Computed values

According to rSCAN, Mo on the Ti site in C15 TiCo2 in Fd-3m (on 1 of 8 sublattice sites) (remark: doubtful) has a net spin moment of the cell of 17.84 μB. At the LDA level, the (0001) surface of SnGe in R-3m (7.1 Å film, hydrogen-capped) shows an electron affinity of 4.6 eV. According to GGA-PBEsol, the (010) surface of Ti2SO in Imm2 (6.1 Å film) has a work function of 3.5 eV. At the GGA-PBEsol level, Ti on the Mo site (site 2 of 2) in ordered W0.5Mo0.5N in P3m1 (on 1 of 8 sublattice sites) shows a lattice constant a of 2.835 Å, a lattice constant c of 11.38 Å, a mean distance from the doped site to its 6 nearest neighbours of 2.183 Å and a change in volume per atom of -0.291 %. At the GGA-PBEsol level, Zn on the Al site in ordered Ga0.5Al0.5Sb in R3m (biaxial ε∥ = +2.4% in (0001) ({111} in cubic indices), 1/7 substitution) shows a theoretical gap between filled and empty levels of 0.000 eV. According to HSE06+D3(BJ)-ATM, an isolated sheet of beta-indium monoselenide (2 layers thick) has a theoretical smallest direct gap of 1.905 eV. In the lab, bulk InSe (P63/mmc) shows a band gap of 1.28 eV. At the PBEsol+D3(BJ) level, Al3 Ga2 In3 N8 in Cm (remark: doubtful: it includes the strain energy of another functional's geometry) shows a formation energy of -0.7 eV/atom. At the PBE+D3 level, Cd on the Li site in Ag1 In2 Li1 Te4 in I-4 (on 1 of 4 sublattice sites) shows a theoretical widest gap near the Fermi level of 0.730 eV and a theoretical gap between filled and empty levels of 0.000 eV.